Calculated properties

compound	space group	system	theory	calculated E_g^dir [eV]	observed
tetragonal BST 50/50	No. 123	+1.5% [110]/[001] shear strain	GGA-PBEsol	1.993	BaSrTi2O6 (alloy, Pm-3m): smallest direct gap 3.96 eV (film, optical transmittance)
HgSO4	F-43m	-	r²SCAN	2.523	-
monoclinic hafnium zirconate	No. 12	-	HSEsol	5.974	-
zinc-blende CdS	F-43m	-	HSE06@PBE	1.916	band gap 2.4 eV (sphalerite)